First-principles data

Compound & Symmetry & System & Functional & Remark & Volume [Å³/atom] & experimental value \\
\hline
changchengite (BiIrS) & - & uniaxially strained by -3.6% along [001] & r²SCAN & - & 19.3 & - \\
B$_2$InN$_3$ & P6$_3$/m & - & vdW-DF2 & doubtful: it relaxed to a cell whose proportions differ from the given one's by over 8% & 12.4 & - \\
In3GaAsSb3 & R3m & -0.8% biaxial strain in the (10-10) plane & BEEF-vdW & - & 33.6 & - \\
ordered InP$_{0.2}$As$_{0.8}$ & I-4 & under 3 GPa & PET-OMat-S (machine-learned potential) & - & 27.5 & - \\
AlCu$_3$Pt$_2$TaTi & Pmm2 & biaxial ε$_∥$ = -1%, (001) plane & EAM (force field) & doubtful: it relaxed to a cell whose proportions differ from the given one's by over 8% & 14.1 & - \\
C$_3$TiW$_2$Zr & Cm & - & GGA-PBEsol & - & 11.9 & - \\
Au$_2$SeTe$_2$ & C2/m & - & BEEF-vdW & doubtful: the cells may differ in a second way, such as a distortion that only some of them made, so their differences needn't come from the stated change & 25.1 & - \\
ReNb$_2$S$_4$Se$_2$ & P3m1 & - & rVV10 & - & 20.8 & - \\
84R-silicon carbide & - & - & LDA & - & 10.1 & volume 10.36 Å³/atom (diffraction) \\
carbon dioxide (CO$_2$) & Pbcn & - & LDA & - & 12.5 & CO2 (Pa-3): volume 14.82 Å³/atom (150 K, diffraction) \\
kesterite copper cadmium tin selenide & I-4 & - & HSE & - & 24.9 & Cu2CdSnSe4 (I-42m): volume 24.26 Å³/atom (diffraction) \\
BaH$_4$O$_4$P$_2$ & Ccce & - & r2SCAN+D3(BJ) & - & 12.9 & volume 13.64 Å³/atom (296 K, diffraction) \\